First-principles data

LDA gives Sr2Rh2Fe (Immm) (remark: not the ground state) a computed VBM–CBM gap of 0.0 eV.

HSE06 gives ordered In0.25Ga0.75N (R3m) a computed VBM–CBM gap of 1.7 eV. In experiments on In0.25Ga0.75N (alloy, wurtzite, P63mc), the band gap is 2.71 eV (film, spectroscopic ellipsometry).

HSE06 gives Sr4Ga6O12S (I-43m) a computed VBM–CBM gap of 3.8 eV.

HSE06+D3 gives SnO (tin monoxide) (Cmce) (at 4 GPa) a computed VBM–CBM gap of 1.7 eV. Measurements on SnO (P4/nmm) at ambient pressure find a band gap of 0.7 eV.

PBEsol+D3 predicts that ordered Rb0.5Na2.5As (Immm) has a computed VBM–CBM gap of 0.0 eV.

HSE12s gives Sn2ZrS4Te2 (P-3m1) (-2.25% uniaxial strain along [11-20]) a computed VBM–CBM gap of 0.0 eV.

vdW-DF2 predicts that C10H10F2CdN6O2 (P-1) has a computed VBM–CBM gap of 2.7 eV.

HSE06 predicts that BiGe6As (R3m) has a computed VBM–CBM gap of 0.0 eV.